Computed values

At the r2SCAN meta-GGA level, NbAs (Pnma) shows a V/N of 18 Å³/atom. Experimentally, NbAs (I41md) has a volume of 17.39 Å³/atom (diffraction).

At the r2SCAN+rVV10 level, Fr2SeCl6 (Fm-3m, no. 225) shows an electron effective mass m* of 0.70 m₀.